{"formula": "CsRbCdNiF6", "sg": "F-43m", "case": "spins alternating (111) planes", "xc": "MS0", "largest on-site spin moment [μB]": 1.779}
{"formula": "rosiaite-type NiSb2O6", "sg": "P-31m, #162", "case": "at 6 GPa", "xc": "r²SCAN", "largest on-site spin moment [μB]": 1.705, "measured": "NiSb2O6 (P42/mnm) at ambient pressure: ordered moment 1.6 μB (for Ni, 1.5 K, neutron powder diffraction)"}
{"formula": "BaSrZrMnO6", "sg": "F-43m", "case": "spins parallel", "xc": "v2-sregTM", "largest on-site spin moment [μB]": 2.636}
{"formula": "Cs2FeBrF6", "sg": "I4/mmm, #139", "case": "spins ferromagnetic", "xc": "N12-SX", "largest on-site spin moment [μB]": 4.234}
{"formula": "BaMnS2O8", "sg": "R-3, #148", "xc": "M06-SX", "largest on-site spin moment [μB]": 4.671}
{"formula": "C20H14MnS10", "sg": "P-1", "xc": "rVV10", "largest on-site spin moment [μB]": 3.212}
{"formula": "LaNiO6Br", "sg": "P312, #149", "case": "spins up-up-down", "xc": "PBEsol", "largest on-site spin moment [μB]": 1.569, "energy relative to the FM-initialized state [meV per Ni atom]": -27.76}
{"formula": "FeGaO3", "sg": "P63/mmc", "case": "spins parallel", "xc": "r²SCAN-L", "largest on-site spin moment [μB]": 4.055, "measured": "FeGaO3 (Pc2_1n, Pna21): ordered moment 4.5 μB (for Fe, Fe2 site)"}
{"formula": "Na2MnSnS4", "sg": "I-4, #82", "case": "on the lattice of Na2MnSnSe4", "xc": "PBEsol", "largest on-site spin moment [μB]": 4.175, "median ħω of optical transitions [eV]": 4.746}
{"formula": "FeI3", "sg": "P-31m", "xc": "LDA", "largest on-site spin moment [μB]": 2.788}
{"formula": "Tl4MnSnF12", "sg": "R-3m, #166", "case": "at 2 GPa", "xc": "LDA", "largest on-site spin moment [μB]": 2.812}
{"formula": "CsKMoOF5", "sg": "Imm2, #44", "xc": "r²SCAN", "largest on-site spin moment [μB]": 0.896}
{"formula": "FrCrF6", "sg": "R-3m", "case": "spins alternating (0001) planes", "xc": "r²SCAN", "largest on-site spin moment [μB]": 1.134, "ΔE vs. ferromagnetic start [meV per Cr atom]": 19.27}
{"formula": "OsSe2Br12", "sg": "C2/m", "xc": "rVV10", "largest on-site spin moment [μB]": 1.246}
{"formula": "LiY2RuO6", "sg": "C2/m, #12", "xc": "PBEsol", "largest on-site spin moment [μB]": 1.924}
{"formula": "CrPSiO", "sg": "Pmc21, #26", "case": "spins up-down-up-down", "xc": "PBEsol", "largest on-site spin moment [μB]": 3.544}
{"formula": "BaReF6", "sg": "R-3, #148", "xc": "DD-RSH-CAM", "largest on-site spin moment [μB]": 2.961}
{"formula": "Ca2Ti2As2OCl2", "sg": "I4/mmm, #139", "case": "+0.75% biaxial strain in the (001) plane", "xc": "HSE06", "largest on-site spin moment [μB]": 0.868}
{"formula": "Cs2MnCl5Br", "sg": "I4mm, #107", "case": "spins 120° spiral", "xc": "HSE12s", "largest on-site spin moment [μB]": 3.567, "energy relative to the ferromagnetically initialized state [meV per Mn atom]": -3.928}
{"formula": "C12H11Cl3CoN6", "sg": "P-1", "case": "at 2 GPa", "xc": "HSE06+D3(BJ)", "largest on-site spin moment [μB]": 2.621}
{"formula": "trirutile Ta2VO6", "xc": "r²SCANh", "remark": "not the ground state", "largest on-site spin moment [μB]": 2.508}
{"formula": "FeTlO3", "sg": "R-3, #148", "case": "+0.75% shear strain between [1-100] and [11-20]", "xc": "r²SCAN", "largest on-site spin moment [μB]": 2.418, "total energy per atom referenced to zero strain [meV atom⁻¹]": 0.107, "shearing stress [GPa]": 0.342}
{"formula": "gamma-MnS", "sg": "P63mc", "case": "spins parallel", "xc": "PBEsol+SOC", "largest on-site spin moment [μB]": 4.283, "largest magnitude of the atomic orbital moment μ_L [μB]": 0.004, "measured": "MnS (wurtzite, P63mc): ordered moment 5 μB (for Mn)"}
{"formula": "H6VO3F3", "sg": "R3m, #160", "case": "at 6 GPa", "xc": "HSE06", "largest on-site spin moment [μB]": 1.524}
{"formula": "C6H15Cl3CuN2O", "sg": "Pna21, #33", "case": "at 1.5 GPa", "xc": "r²SCAN+D3(BJ)", "largest on-site spin moment [μB]": 0.629}
{"formula": "MoTiSe4", "sg": "C2/m, #12", "case": "on the lattice of HfTiSe4", "xc": "HSE06", "largest on-site spin moment [μB]": 1.832}
{"formula": "CrAs2", "sg": "Pnn2, #34", "xc": "PBEsol", "largest on-site spin moment [μB]": 2.062}
{"formula": "Ti3VO8", "sg": "Pm, #6", "xc": "r²SCAN", "largest on-site spin moment [μB]": 0.942}
{"formula": "C6H8Cl6Cu2N4", "sg": "P-1, #2", "case": "-2.4% biaxial strain in the (001) plane, other dimensions held", "xc": "M11", "remark": "not the ground state", "largest on-site spin moment [μB]": 0.738}
{"formula": "Li3UO4", "sg": "Pmmm, #47", "xc": "PBEsol", "largest on-site spin moment [μB]": 0.803, "energy per atom referenced to the I4/mmm atomic arrangement [meV atom⁻¹]": 178.4}
{"formula": "BaMnOsO6", "sg": "P312", "xc": "PBEsol", "largest on-site spin moment [μB]": 2.378}
{"formula": "Mn4Ir3PtSn4", "sg": "P-43m, #215", "case": "spins up-up-down-down", "xc": "r²SCAN", "largest on-site spin moment [μB]": 4.006}